Simulation summary

- InY2Zn (P4/mmm), +2.4% uniaxial strain along [001]: DFT-HSE06 (remark: without LO-TO splitting) highest zone-center phonon frequency 148 cm-1
- thortveitite (O7Sc2Si2) (C2/m), +1.5% biaxial strain in the (100) plane: r2SCAN+D3(BJ)-ATM (remark: without LO-TO splitting) highest zone-center phonon frequency 1163 cm-1
- AgBr3Pb (Pm), +2.4% biaxial strain in the (001) plane, other dimensions held: DFT-PBEsol (remark: without LO-TO splitting) highest zone-center phonon frequency 150 cm-1
- Ca2MgAsClI2 (Pm): PET-MAD-S 1.6 (machine-learned potential) (remark: without LO-TO splitting) highest zone-center phonon frequency 340 cm-1
- Br4K2Te (I4/mmm), on the lattice of K2TeI4: DFT-r2SCAN (remark: without LO-TO splitting) highest zone-center phonon frequency 150 cm-1
- Ge2Si2TaW (Cmmm): DFT-PBEsol (remark: without LO-TO splitting) highest zone-center phonon frequency 372 cm-1
- OZr2 (P-3m1): DFT (LDA) (remark: without LO-TO splitting) highest zone-center phonon frequency 420 cm-1
- ScCuOTe (P4/nmm): PET-OMat-S (machine-learned potential) (remark: without LO-TO splitting) highest zone-center phonon frequency 501 cm-1
- Al2SSe3Sn2 (Fmm2), -4.5% uniaxial strain along [010], other dimensions held: DFT-r2SCAN (remark: without LO-TO splitting) highest zone-center phonon frequency 454 cm-1
- Y4Sb2S3 (P-3m1): r2SCAN+D3(BJ) (remark: without LO-TO splitting) highest zone-center phonon frequency 265 cm-1
- IO6RhSr (P312): DFT-r2SCAN (remark: without LO-TO splitting) highest zone-center phonon frequency 671 cm-1
- GaMgNO (Pca2_1): DFT-PBEsol (remark: without LO-TO splitting) highest zone-center phonon frequency 689 cm-1
- AsPtZn (F-43m): DFT-HSE06 (remark: without LO-TO splitting) highest zone-center phonon frequency 162 cm-1
- CoNi (Pm-3m): PET-OMat-S (machine-learned potential) (remark: without LO-TO splitting) highest zone-center phonon frequency 230 cm-1
- BRe (Pnma): SevenNet-0 (machine-learned potential) (remark: without LO-TO splitting) highest zone-center phonon frequency 588 cm-1
- BaCdGaPd (R3m), +2% uniaxial strain along [0001], other dimensions held: DFT-PBEsol (remark: without LO-TO splitting) highest zone-center phonon frequency 172 cm-1
- Mo2S5SeSn (Cm), -2% biaxial strain in the (001) plane: r2SCAN+rVV10 (remark: without LO-TO splitting) highest zone-center phonon frequency 461 cm-1
- Be2HgS4Zn (Cm): SevenNet-l3i5 (machine-learned potential) (remark: without LO-TO splitting) highest zone-center phonon frequency 553 cm-1
- MnB4 (Pnnm): DFT-r2SCAN (remark: without LO-TO splitting) highest zone-center phonon frequency 968 cm-1
- BaMgPF (P4/nmm): DFT-PBEsol (remark: without LO-TO splitting) highest zone-center phonon frequency 370 cm-1
- CsPbInCl6 (P312), -1.6% uniaxial strain along [11-20]: MACE-MPA-0 (machine-learned potential) (remark: without LO-TO splitting) highest zone-center phonon frequency 253 cm-1
- Ba2Cu3AgO4 (C2/m), at 3 GPa: DFT-PBEsol (remark: without LO-TO splitting) highest zone-center phonon frequency 638 cm-1
- InSb2Sn (R-3m): AM05 (remark: without LO-TO splitting) highest zone-center phonon frequency 127 cm-1
- CuNiZr4 (P4/mmm): DFT-HSE06 (remark: without LO-TO splitting) highest zone-center phonon frequency 233 cm-1
- Ga3Si2Sr3Zn (P-62m): MACE-MPA-0 (machine-learned potential) (remark: without LO-TO splitting) highest zone-center phonon frequency 222 cm-1
- Ge2Pt (Fm-3m): DFT-PBEsol (remark: without LO-TO splitting) highest zone-center phonon frequency 171 cm-1
- PtSe2Te2Zr (P3m1), -0.75% uniaxial strain along [11-20]: r2SCAN+D3(BJ) (remark: without LO-TO splitting) highest zone-center phonon frequency 244 cm-1
- HfPtS3Se (Cm): rVV10 (remark: without LO-TO splitting) highest zone-center phonon frequency 345 cm-1
- O2Sr (Pa-3): r2SCAN+D3(BJ) (remark: without LO-TO splitting) highest zone-center phonon frequency 886 cm-1; vs measured: O2Sr (I4/mmm): highest zone-centre phonon 865 cm⁻¹ (powder, Raman)
- AuNSr6 (C2/m): DFT-PBEsol (remark: without LO-TO splitting) highest zone-center phonon frequency 252 cm-1
- ordered Ga0.5Al0.5P (R3m): PET-OMat-S (machine-learned potential) (remark: without LO-TO splitting) highest zone-center phonon frequency 442 cm-1
- ZnCdAl2I8 (P1): HSE06+D3(BJ) (remark: without LO-TO splitting) highest zone-center phonon frequency 391 cm-1